Simulation summary

r2SCAN+rVV10 run on Ba4InN2 (C2/m) finished: V/N = 32.5 Å³/atom
HSE06 hybrid DFT run on Ba3TaAs3Se (R3m) finished: calculated direct band gap = 1.19 eV
HSE06 hybrid DFT run on CeCmO4 (I41/amd) finished: calculated bandgap energy = 1.37 eV
r2SCAN meta-GGA run on LiAgCuMg4In2AlS10 (P1) finished: magnetic moment per atom = 0.00 Bohr magnetons per atom
r2SCAN meta-GGA run on AgGaO2 (silver gallate) (P-4m2) finished: ρ = 6.50 g/cm^3, decomposition energy (negative if stable) = 115 meV atom⁻¹, energy of cohesion = 4.16 eV/atom
r2SCAN meta-GGA run on BaNb4O6 (barium niobium oxide) (P4/mmm) finished: enthalpy of formation = -2.67 eV/atom
r2SCAN meta-GGA run on YScZr4V6N6 (Pmm2) finished: ρ = 6.25 g/cm^3, decomposition energy (negative if stable) = 38 meV atom⁻¹, energy of cohesion = 6.19 eV/atom, density of states at the Fermi level = 0.42 per eV per atom
the study of doping limits (r2SCAN, against HSE06's band edges) run on NaLi5Ga8Sb2Te12 (P1) finished: lowest Fermi level attainable by p-type doping, referenced to the VBM = 0.67 eV, n-type Fermi-level limit below EC = 0.70 eV, doping limit (lesser of n-type and p-type) = 0.67 eV
r2SCAN meta-GGA run on IrPt3Si2 (iridium platinum silicide) (Pmmm) finished: enthalpy of formation = -0.78 eV/atom
r2SCAN meta-GGA run on Ta4FeSi (tantalum iron silicide) (P4/mcc) finished: shear elastic modulus = 124 GPa, modulus of elasticity = 314 GPa
HSE06 hybrid DFT run on Rb7InTe4 (R-3m) finished: calculated bandgap energy = 2.12 eV
RPBE run on Pd2Al2Ge (palladium aluminum germanide) (P-3m1), (0001) slab, slab: large finished: CO adsorption energy using the revised PBE functional of Hammer, Hansen and Nørskov = -0.18 eV
HSEsol run on Cd16Zn15InNTe31 (Cm) finished: enthalpy of formation = -0.51 eV/atom
r2SCAN+U run on SrCa3Mn8O16 (P21/m) finished: K0 = 114 GPa
r2SCAN+rVV10 run on InGaS3 (indium gallium sulfide) (P31c), (10-11) slab (remark: perhaps lowered by a distortion) finished: surface formation energy = 0.65 J m⁻²
HSE06 hybrid DFT run on CaY2O4 (Pnma) finished: calculated bandgap energy = 5.31 eV
r2SCAN meta-GGA run on ZrTiZn4 (F-43m), (211) surface finished: surface formation energy = 1.76 J m⁻²
r2SCAN meta-GGA run on V3Ga2C2 (vanadium gallium carbide) (P63/mmc) finished: V/N = 11.9 Å³/atom
r2SCAN+rVV10 run on Bi12MoSb11Te36 (P1) finished: K0 = 34 GPa
r2SCAN, harmonic run on BeGe20Si10N40 (Pm) finished: lowest Γ-point optical phonon frequency (r2SCAN, negative if imaginary) = 96 cm^-1, highest Γ-point phonon frequency without LO-TO splitting (r2SCAN) = 1051 cm^-1, DFT (r2SCAN) frequency of the lowest-lying period-doubling lattice mode (imaginary taken as negative) = 47 cm^-1, r²SCAN minimum phonon frequency (negative if imaginary, otherwise set to 0) = 0 cm^-1, r²SCAN maximum phonon frequency ω_max = 1078 cm^-1, centre of gravity of the r²SCAN vibrational density of states = 522 cm^-1
r2SCAN+U (on a learned potential's structures, which DFT didn't relax again where its forces were small, with any size correction from that potential's own relaxations) run on Ni7Al2O10 (nickel aluminum oxide) (P-1), ion: Cu, by: interstitial, directions: 1 finished: copper interstitial migration energy along the most favorable pathway = 4.88 eV
HSE06 hybrid DFT run on ordered Ba0.25Sr0.75TiO3 (P4/mmm) finished: calculated bandgap energy = 3.32 eV; vs lab value: Ba0.25Sr0.75TiO3 (alloy, Pm-3m): band gap 3.4 eV (film, UV-vis spectrophotometry)
r2SCAN meta-GGA run on Al2Se3 (aluminium selenide) (Cc) finished: ρ = 3.81 g/cm^3, decomposition energy (negative if stable) = -44 meV atom⁻¹, energy of cohesion = 3.96 eV/atom; vs lab value: density 3.91 g/cm³ (monoclinic); Al2Se3 (phase not stated): cohesive energy 3.93 eV per atom (heats of formation)
r2SCAN meta-GGA run on Nb2Co12P7 (P-6) finished: V/N = 11.2 Å³/atom
DFT-LDA run on intermetallic La3Tl (Pm-3n) finished: enthalpy of formation = -0.21 eV/atom
r2SCAN meta-GGA run on CsTa6Nb12C9O6 (P-31m) finished: V/N = 14.7 Å³/atom
band alignment (HSE06, as a correction to r2SCAN+rVV10) run on N2H8ThW6S20Br14 (P-1), (-111) slab (remark: about 0.7 eV more on a face of like energy) finished: OER driving force of photogenerated holes at pH 7 from HSE06 = 0.57 eV
r2SCAN meta-GGA run on CaThB4C4 (P4/mnc) finished: shear elastic modulus = 118 GPa, modulus of elasticity = 290 GPa
r2SCAN+rVV10 run on CuIrTe4 (P21/c) finished: magnetic moment per atom = 0.00 Bohr magnetons per atom
r2SCAN meta-GGA run on YCu3S3 (Pnma), (121) surface finished: surface formation energy = 0.56 J m⁻²
r2SCAN meta-GGA run on CsRu3O6 (cesium ruthenium oxide) (P21/m), (001) slab finished: surface formation energy = 0.32 J m⁻²
r2SCAN meta-GGA run on olivine-type Mg2SnS4 finished: magnetic moment per atom = 0.00 Bohr magnetons per atom